r2SCAN predicts that Fe4Ir in I4/mmm, tetragonal has a magnetic moment of 2.44 μB per atom.

r2SCAN predicts that Na2BeO2 in C2/m has a bulk modulus B0 of 45 GPa.

PBEsol+DMFT at 600 K with a fixed double counting predicts that TiTe3 in P21/m has a magnetic-ion share of the DMFT DOS at the gap edge where that share is smaller (0 if gapless or if a wide band sets the gap) of 0.00 %.

r2SCAN predicts that CaPtOF2 in Pmm2, orthorhombic (remark: the magnetic order is undecided) has a magnetic moment of 0.00 μB per atom.

r2SCAN gives Hf2WO7 in P-1 a magnetic moment of 0.00 μB per atom.

r2SCAN predicts that the K2Cu2TiTe4 (001) surface in P42/mcm, tetragonal has an ionization energy of 2.42 eV.

PBEsol predicts that L10 NiPd has a magnetic moment of 0.54 μB per atom.

r2SCAN gives KLaSi in Cmcm, orthorhombic (remark: the magnetic order is undecided) a maximum local magnetic moment of 0.03 μB, a magnetisation μ0M of 0.01 T and a Fermi-level spin polarization magnitude of 1 %.

r2SCAN predicts that the NbTc2 (213) surface in I4/mmm, tetragonal has a γ_surf of 2.77 J/m2.

r2SCAN+U gives CuNi2PtO5 in P2/m, monoclinic a calculated band gap of 0.59 eV.

r2SCAN+rVV10 predicts that AsTeO4Br in Pmn21, orthorhombic has a magnetic moment of 0.00 μB per atom.

r2SCAN predicts that Sc6Ge in Pbcm, orthorhombic has a volume per atom of 23.9 Å^3/atom.

HSE06 predicts that Mg3TeO6 in R3 has a calculated band gap of 5.09 eV.

r2SCAN+rVV10 gives Sn2NbTe6 in P1, triclinic a volume per atom of 30.2 Å^3/atom.

r2SCAN gives the Fe2Pd3CuAl6 (112) surface in P4/mmm, tetragonal a γ_surf of 1.67 J/m2.

r2SCAN gives cryolite-type Na3CuF6 a calculated band gap of 2.22 eV.

r2SCAN gives RuCu in Pmma, orthorhombic a magnetic moment of 0.00 μB per atom.

r2SCAN+rVV10 gives RhAs4 in I222 a D_calc of 6.54 g cm⁻³, a decomposition energy (negative if stable) of 44 meV per atom, a cohesive energy of 3.97 eV/atom and a DOS at EF of 0.01 per eV per atom.

r2SCAN+U gives ZnWO3 in C2/m, monoclinic (remark: the magnetic order is undecided) a magnetic moment of 0.00 μB per atom.

r2SCAN predicts that Ag2NbO3 in P-3 has a formation energy of -1.73 eV/atom.

r2SCAN+U gives CoFe4F15 in P21/m a D_calc of 3.38 g cm⁻³.

Experiment gives CsFeO2 (Pbca) an ordered moment of 3.9 μB (for Fe, neutron powder diffraction). r2SCAN+U gives CsFeO2 in I-42d, tetragonal a maximum local magnetic moment of 3.67 μB, a magnetisation μ0M of 0.00 T and an energy gain of the FM state over the most stable alternative spin configuration of -343.7 meV per magnetic atom.

r2SCAN gives Ni4BeSi7 in P-43m, cubic a formation energy of -0.39 eV/atom.

r2SCAN+rVV10 predicts that the Be4P2S (116) surface in P42/nmc, tetragonal has an ionization energy of 5.45 eV.